Crystal	Symmetry	System	Theory	Remark	Result	experimental value
Nd3Ge2Si4N11	No. 100	-	HSE	4f levels left out	calculated band gap 3.96 eV	-
Zr2Ta2C3As	No. 194	rich: C	GGA-PBEsol	-	surface energy of the lowest termination of the easiest face at the C-rich limit 0.93 J/m²; work function of the lowest termination of the easiest face at the C-rich limit 5.29 eV	-
normal spinel Mg2SnO4	No. 227	-	HSE	-	calculated least direct gap 3.77 eV; calculated band gap with spin-orbit coupling 3.76 eV	-
Ni2In2Ga(01-12)	No. 164	without spin polarization	r²SCAN	-	surface energy 1.17 J/m²	-
CsLiMg3(BF4)8	No. 147	-	r²SCAN	-	mean surface energy of the equilibrium shape 0.13 J/m²; share of the equilibrium shape on its main form of face 54 %; flatness of the equilibrium shape 2.55; elongation of the equilibrium shape 1; sphericity of the equilibrium shape 0.78; formation energy of a 5 nm particle -3.249 eV per atom	-
LuN	No. 225	-	r²SCAN	-	volume 13.3 Å³ per atom	volume = 13.53 Å³/atom (diffraction)
Ca3WO6	No. 148	-	GGA-PBEsol	-	density 4.85 g/cm³; energy above competing phases -61 meV/atom	-
BaPtSn2	No. 63	neutral barium monovacancy (V_Ba)	r²SCAN	-	change of the net moment by a vacancy 0.00 μB	-
Th2V2O9	No. 64	-	r2SCAN+U	-	shear modulus 30 GPa; Young's modulus 83 GPa	-
In2Si2O7	No. 14	-	r2SCANh	-	net magnetic moment 0.00 μB per atom	-
LiSr2CuAs2	P-6m2	(11-24) surface	r2SCAN+rVV10	-	ionization potential 3.38 eV	-
Cs2Sr3Ti4O11F2	No. 42	-	r2SCAN+rVV10	-	density 5.05 g/cm³; energy above competing phases 66 meV/atom; cohesive energy 6.07 eV/atom	-
TiIrSi	No. 216	-	r²SCAN	-	largest atomic moment 0.50 μB; magnetisation 0.22 T; size of the spin polarisation at Fermi level 59 %; lead of parallel spins over the best other order 26.2 meV per magnetic atom	-
Ni3Ga3Ge2(11-20)	No. 160	without spin polarization	r²SCAN	-	work function 4.76 eV	-
Sc8Hf2N9	P-1	dilute O solute	r²SCAN	-	heat of solution of O on N's site -6.57 eV; heat of solution of O on N's site at saturation 0.44 eV; change of volume by one atom of O on N's site -1.2 Å³	-
Na2SiO3	No. 36	hydrogen in an interstitial position (H_i)	the study of a defect (r2SCAN, against HSE06's band edges)	-	defect's formation energy in mid-gap, under the growth that favours it 1.43 eV	-
V3Re4Al	No. 139	-	r²SCAN	-	density 13.86 g/cm³; energy above competing phases 32 meV/atom; cohesive energy 6.36 eV/atom; states at Fermi level 0.47 per eV per atom	-
SrCaZr10Bi2N5	Imm2	-	r²SCAN	-	shear modulus 51 GPa; Young's modulus 130 GPa	-
BiZr9Te17	No. 156	-	r²SCAN	-	net magnetic moment 0.00 μB per atom	-
Rb12SiTe3F10	No. 229	-	HSE	-	net magnetic moment 0.00 μB per atom	-
wurtz-stannite AgCd2GaS4	-	-	HSE	-	calculated band gap 2.23 eV	optical gap = 2.15 eV (orthorhombic, 300 K)
GaVO4	No. 152	-	r2SCAN+U	-	volume 15.4 Å³ per atom	-
emplectite BiCuS2	-	-	rev-vdW-DF2	-	net magnetic moment 0.00 μB per atom	-
TlSe-type TlS	-	-	r2SCAN+rVV10	-	shear modulus 15 GPa; Young's modulus 40 GPa	-